At the DFT (LDA) level, WV3Si3Ge (space group Pm) shows an electronic DOS in a window of about ±0.2 eV centered on the Fermi energy of 0.633 states/eV per atom. According to optB88-vdW, B2 RuAl (shear strain of +4.5% between the [001] and [110] directions) has a calculated VBM–CBM gap of 0.0 eV. When unstrained RuAl (Pm-3m) is measured, the band gap is 0 eV (metallic, no gap). According to DFT-HSE06, Zr2RuVN4 (space group P3m1) has an electronic DOS in a window of about ±0.2 eV centered on the Fermi energy of 0.487 states/eV per atom. According to DFT-PBEsol, La4AlGa3 (space group Cm) (+2% biaxial strain in the (001) plane, other dimensions held) has an electronic DOS in a window of about ±0.2 eV centered on the Fermi energy of 1.067 states/eV per atom, an E_strained − E_unstrained of 7.306 meV atom⁻¹ and a mean biaxial stress (tension positive) of 2.033 GPa. According to DFT-HSE06, MgCN2 (space group R-3m) (-1.6% [11-20] uniaxial strain) has a calculated VBM–CBM gap of 5.0 eV. According to DFT-r2SCAN, ordered Al0.5Ga0.5SbO4 (space group P2) ((001) in-plane biaxial strain of -1%) has an E_strained − E_unstrained of 2.610 meV atom⁻¹ and a mean biaxial stress (tension positive) of -4.138 GPa. At the DFT-PBEsol level, Be3Zn3S2Se4 (space group Cm) shows a transverse sound velocity vt of the polycrystalline aggregate of 2.946 km s⁻¹ and a Debye temperature from elastic wave velocities of 369.3 K. According to mBJ, SrZnO2 (space group R-3m) has an electron effective mass of 0.37 mₑ. At the SevenNet-0 (machine-learned potential) level, InSn (space group P4/mmm) (+2% [100] uniaxial strain) (remark: without LO-TO splitting) shows a highest optical phonon frequency at Γ of 49 cm^-1. At the r2SCAN-L level, ScGa3Al2 (space group P-3m1) shows a formation energy per atom of -0.2 eV per atom. At the OFR2 level, Li2MgSiSe4 (space group I-4) shows a formation energy per atom of -1.0 eV per atom. According to DFT-r2SCAN, Rb2AsBr5 (space group I4mm) has an a of 7.920 Å, a unit-cell parameter c of 9.425 Å, a theoretical density of 3.625 g cm⁻³ and a nearest-neighbor distance averaged over all atoms of 2.834 Å. At the SCAN level, GaPbIO6 (space group P312) ((0001) in-plane biaxial strain of -0.5%) shows a calculated VBM–CBM gap of 2.1 eV. At the DFT-PBEsol level, WMoSn (space group I4/mmm) (+1% biaxial strain parallel to (001), zero out-of-plane strain) shows a min. optical phonon freq. at Γ (imag. as negative) of 61.57 cm^-1. At the r2SCAN+D4 level, ordered Hg0.25Zn0.75Se0.25Te0.75 (space group Amm2) shows a reciprocal of the direction-averaged inverse hole effective mass of 0.176 mₑ. According to HSE06+D3(BJ), InSnS3 (space group P-31m) has a calculated lowest direct bandgap of 1.916 eV.